Simulation summary

## MoWSi2P6 in P-3m1
rev-vdW-DF2 results
volume: 18 Å³/atom

## YNa2SbO in P4/mmm
r²SCAN results
volume: 20 Å³/atom

## Ti3HfPb4O12 in R-3m
HSE results
volume: 14 Å³/atom

## triclinic WO3 in P-1
r2SCANh results
volume: 13 Å³/atom
observed: volume 13.19 Å³/atom (diffraction)

## CuBe4O4F in P3m1
r2SCAN+U results
volume: 8 Å³/atom

## AcLa2Po3 in P-3m1
r²SCAN results
volume: 38 Å³/atom

## Ti7Mg14O12N9 in P3m1
r²SCAN results
volume: 9 Å³/atom

## Ag5CuCa in I-4m2
GGA-PBEsol results
volume: 18 Å³/atom

## In3Tl3Se2S4 in C2/m
r²SCAN results
volume: 25 Å³/atom

## Ag2Ti2VO10P in Pna21
r2SCAN+rVV10 results
volume: 13 Å³/atom

## TaS in P-6m2
r²SCAN results
volume: 15 Å³/atom

## Ti4Cu3Na5O12 in C2/m
r2SCAN+U results
volume: 11 Å³/atom

## AlZn2Rh3 in P-3m1
r²SCAN results
volume: 13 Å³/atom

## full-Heusler SnPd2Sc
r2SCAN+rVV10 results
volume: 17 Å³/atom
observed: volume 17.19 Å³/atom (diffraction)

## Be2CdHgTe4 in I-42m
r²SCAN results
volume: 29 Å³/atom

## NaGaBO3F in P-6
r2SCAN+rVV10 results
volume: 11 Å³/atom